Calculated properties

compound, symmetry, system, theory, result, experiment
Sn5SSe3Te, "R3m, #160", -, GGA-PBEsol, elastic constant C44 50.66 GPa; Poisson's ratio (Hill average) 0.258; longitudinal speed of sound in a polycrystal 3.960 km/s; transverse speed of sound in a polycrystal 2.263 km/s; elastic Debye temperature 250.7 K, -
Ta-Ir-Al compound TaIr5Al4, "P4/mmm, #123", -, BEEF-vdW, formation energy -0.91 eV per atom, -
Sn6S2Se3Te, "P2/m, #10", -, r2SCAN meta-GGA, volume 27.0 Å³ per atom, -
cadmium telluride (CdTe), -, under +2.25% shear between [001] and [110], HSE06 hybrid DFT, calculated band gap 1.46 eV, unstrained CdTe (F-43m): band gap 1.44 eV
Cu2ZnGeTe4, "I-4, #82", uniaxial strain ∥ [100]: +1%, HSE06 hybrid DFT, calculated band gap 0.54 eV, -
MgHgZn2S4 (magnesium mercury zinc sulfide), "I-42m, #121", -, r²SCAN+D3(BJ), volume 21.4 Å³ per atom, -
zirconium diselenide (ZrSe2), "R-3m, #166", biaxially strained by -1.5% in the (0001) plane, r²SCAN+D3(BJ), volume 25.6 Å³ per atom, -
RbTcF6 (rubidium technetium fluoride), "Fm-3m, #225", -, r2SCAN meta-GGA, volume 25.6 Å³ per atom, -